Simulation summary

compound; symmetry; case; theory; calculated band gap [eV]; expt.
rhombohedral RuCo3; R-3m; -; GGA-PBEsol; 0.00; -
orthorhombic LiZnF3; Cmcm; under 16 GPa; PBE0@PBE; 8.13; -
tetragonal InGaAl2N4; I-4; under 7.5 GPa; HSE06@PBE; 3.56; -
rhombohedral In4PAs3; R3m; -; HSE; 0.58; -
WMo3Se8; Pmm2; -0.75% biaxial strain in the (010) plane; r2SCAN+rVV10; 1.02; -
Al4TeSe2S; -; sheet; PBE+D3(BJ); 1.55; -
cubic perovskite CaSnO3; Pm-3m; -; GGA-PBEsol; 1.71; CaSnO3 (Pnma): band gap 4.6 eV (powder, diffuse reflectance)
hexagonal AlBN2; P-6m2; -; GW (G0W0@PBEsol); 3.98; -
trigonal Ga2AlBN4; P3m1; under 8 GPa; GW (G0W0@PBEsol); 4.70; -
In2AlP2As; P3m1; +3% biaxial strain in the (0001) plane, other dimensions held; r²SCAN; 0.87; -
monoclinic In2O3; C2/m; biaxial ε_∥ = +1%, (100) plane; GGA-PBEsol; 0.83; unstrained In2O3 (Ia-3): band gap 2.61 eV (indirect)
tetragonal CsTlClBr; P4mm; -; DFT-LDA; 2.47; -